Calculated properties

DFT (PBEsol) run on Al6GaP3As4 (space group R3m) (remark: without LO-TO splitting) finished: highest-frequency Γ mode without LO–TO splitting = 450 cm^-1
DFT (PBEsol) run on HgScOSe (space group C2/m) (remark: without LO-TO splitting) finished: highest-frequency Γ mode without LO–TO splitting = 580 cm^-1
r2SCAN meta-GGA run on RuPd2NiGe2 (space group P-4m2), +1.5% uniaxial strain along [001], other dimensions held (remark: without LO-TO splitting) finished: highest-frequency Γ mode without LO–TO splitting = 271 cm^-1
r2SCAN+D3(BJ) run on Ag2Br3Cl (space group Pm) (remark: without LO-TO splitting) finished: highest-frequency Γ mode without LO–TO splitting = 231 cm^-1
DFT-LDA run on neon (space group Pm-3n) (remark: without LO-TO splitting) finished: highest-frequency Γ mode without LO–TO splitting = 203 cm^-1
HSE06+D3 run on BS (space group Fmm2), on the lattice of BSe (remark: without LO-TO splitting) finished: highest-frequency Γ mode without LO–TO splitting = 991 cm^-1; vs experiment: unstrained BS (rhombohedral, gamma-GaS type, R-3m): highest zone-centre phonon 1047 cm⁻¹ (powder, 300 K, Raman spectroscopy)
DFT (PBEsol) run on Rb2NaHgF6 (space group Fm-3m), with the lattice vectors of Rb2NaZnF6 (remark: without LO-TO splitting) finished: highest-frequency Γ mode without LO–TO splitting = 528 cm^-1
r2SCAN meta-GGA run on SrRh2B2N (space group I4/mmm), at 5 GPa (remark: without LO-TO splitting) finished: highest-frequency Γ mode without LO–TO splitting = 1204 cm^-1
r2SCAN meta-GGA run on Ga4AlN2As3 (space group R3m) (remark: without LO-TO splitting) finished: highest-frequency Γ mode without LO–TO splitting = 691 cm^-1
PET-OMat-S (machine-learned potential) run on ScGe2 (space group Cmcm), -1% biaxial strain in the (001) plane (remark: without LO-TO splitting) finished: highest-frequency Γ mode without LO–TO splitting = 265 cm^-1
DFT (PBEsol) run on CaIrGaSi (space group R3m) (remark: without LO-TO splitting) finished: highest-frequency Γ mode without LO–TO splitting = 356 cm^-1
DFT (PBEsol) run on Mn5Al2 (space group C2/m), under 6 GPa (remark: without LO-TO splitting) finished: highest-frequency Γ mode without LO–TO splitting = 437 cm^-1
MACE-MPA-0 (machine-learned potential) run on HfNb2Mo3 (space group Cmmm) (remark: without LO-TO splitting) finished: highest-frequency Γ mode without LO–TO splitting = 216 cm^-1
DFT (PBEsol) run on SiSn (space group P6_3mc), (0001)-plane biaxial strain: -0.5% (remark: without LO-TO splitting) finished: highest-frequency Γ mode without LO–TO splitting = 349 cm^-1
SevenNet-0+D3(BJ) (machine-learned potential) run on Al3NP2 (space group Imm2) (remark: without LO-TO splitting) finished: highest-frequency Γ mode without LO–TO splitting = 490 cm^-1
HSE06 hybrid DFT run on Rh2AuGe (space group P4/mmm) (remark: without LO-TO splitting) finished: highest-frequency Γ mode without LO–TO splitting = 246 cm^-1
PET-OMAD-S (machine-learned potential) run on B2NP (space group P3m1) (remark: without LO-TO splitting) finished: highest-frequency Γ mode without LO–TO splitting = 964 cm^-1
vdW-DF3-opt2 run on alpha-carbon monoxide, under 0.5 GPa (remark: without LO-TO splitting) finished: highest-frequency Γ mode without LO–TO splitting = 2117 cm^-1; vs experiment: CO (P213) at ambient pressure: highest zone-centre phonon 2139 cm⁻¹ (Raman scattering)
HSE06+D3(BJ) run on zirconium triselenide (space group P2_1/m), uniaxial strain ε = -2% along [010] (remark: without LO-TO splitting) finished: highest-frequency Γ mode without LO–TO splitting = 313 cm^-1; vs experiment: unstrained ZrSe3 (monoclinic quasi-1D ZrSe3, P21/m): highest zone-centre phonon 302 cm⁻¹ (300 K, Raman scattering)
PET-OMat-S (machine-learned potential) run on HfVAl (space group P4/nmm) (remark: without LO-TO splitting) finished: highest-frequency Γ mode without LO–TO splitting = 351 cm^-1
r2SCAN meta-GGA run on europium dicarbide (space group I4/mmm) (remark: without LO-TO splitting) finished: highest-frequency Γ mode without LO–TO splitting = 1802 cm^-1; vs experiment: EuC2 (C2/c): highest zone-centre phonon 1837 cm⁻¹ (powder, Raman)
SevenNet-0 (machine-learned potential) run on spinel MgV2O4 (space group Fd-3m), +1.6% uniaxial strain along [001], other dimensions held (remark: not the ground state; without LO-TO splitting) finished: highest-frequency Γ mode without LO–TO splitting = 581 cm^-1
PET-MAD-S 1.6 (machine-learned potential) run on Ba2SbH (space group P4/nmm) (remark: without LO-TO splitting) finished: highest-frequency Γ mode without LO–TO splitting = 843 cm^-1
DFT (PBEsol) run on Fr2AsIBr4 (space group I4mm), with the lattice vectors of Fr2PIBr4 (remark: without LO-TO splitting) finished: highest-frequency Γ mode without LO–TO splitting = 229 cm^-1